Simulation summary

compound & space group & case & lab value & method & remark & result \\
\hline
strontium magnesium antimonide SrMg$_2$Sb$_2$ & P$\bar{3}$m1 & +2% biaxial strain in the (0001) plane & - & HSE06@PBE & - & calculated smallest direct gap 1.756 eV \\
ordered Mg$_{0.5}$Zn$_{0.5}$S & P$\bar{4}$m2 & - & - & DFT-PBEsol & doubtful & mean linear thermal expansion coefficient at 300 K 4.959 10⁻⁶/K \\
CdGeO3 ilmenite & R-3 & - & - & HSE06@PBE & - & calculated band gap 3.2 eV \\
B2 CoAl & - & at 5 GPa & CoAl (Pm-3m) at ambient pressure: resistivity = 14 μΩ cm (295 K) & DFT-PBEsol & - & phonon-limited resistivity at 300 K 3 μΩ cm \\
potassium zinc arsenide K$_4$ZnAs$_2$ & R$\bar{3}$m & at 1 GPa & - & HSE06@PBE & - & calculated band gap 1.5 eV \\
intermetallic TiRu & R$\bar{3}$m & - & - & optB88-vdW & - & density of states within about 0.4 eV of the Fermi level 0.335 states/eV per atom \\
rock-salt HfC & Fm-3m & - & - & DFT (LDA) & - & density of states within about 0.2 eV of the Fermi level 0.144 states/eV per atom; Drude plasma energy (mean over directions) 3.462 eV; resistivity times mean free path, ρλ (mean over directions) 28.24 10⁻¹⁶ Ω m² \\
intermetallic Li$_2$AlZn & F$\bar{4}$3m & 1 + 1 superlattice & - & DFT-PBE & - & transverse speed of sound in a polycrystal 3.727 km/s; elastic Debye temperature 495.3 K \\
B3 AlAs & - & -1% uniaxial strain along [001] & - & DFT (LDA) & - & hole mass (harmonic mean over directions) 0.221 m_e \\
rock-salt LiCl & Fm-3m & at 6 GPa & LiCl (Fm-3m) at ambient pressure: optical gap = 8.6 eV (lowest absorption peak) & HSE03 & - & calculated band gap 8.0 eV \\
rhombohedral lithium nitrate (LiNO3) & R-3c, no. 167 & under biaxial strain of +2.4% in the (0001) plane & unstrained LiNO3 (R-3c): highest zone-centre phonon = 1385 cm⁻¹ (single crystal, polarized Raman spectroscopy) & DFT-PBEsol & without LO-TO splitting & top optical phonon 1402 cm-1 \\
sinoite (Si$_2$N$_2$O) & - & at 12 GPa & - & DFT-PBEsol & - & transverse speed of sound in a polycrystal 5.309 km/s; elastic Debye temperature 789.4 K \\
CuAu-ordered In$_{0.5}$Ga$_{0.5}$P & P$\bar{4}$m2 & +2% biaxial strain in the (001) plane, other dimensions held & unstrained In0.5Ga0.5P (alloy, F-43m): band gap = 1.9 eV (298 K, direct, random alloy (disordered Ga/In)) & HSE06@PBE & - & calculated smallest direct gap 1.490 eV \\
TaWMo2 & Cmm2 & - & - & PET-OMAD-S (machine-learned potential) & - & bulk modulus 248 GPa \\
ordered Ta$_{0.5}$Nb$_{0.5}$Mo & P2/m & - & - & DFT-PBEsol & - & density 11.85 g/cm³; mean distance to the nearest neighbour 2.741 Å; lattice constant a 2.802 Å; lattice constant b 4.455 Å; lattice constant c 5.304 Å; β of the conventional cell 99.51 ° \\
Nb2IrCu & Pmm2 & on the lattice of Mo2IrCu & - & DFT-PBEsol & - & calculated band gap 0.0 eV \\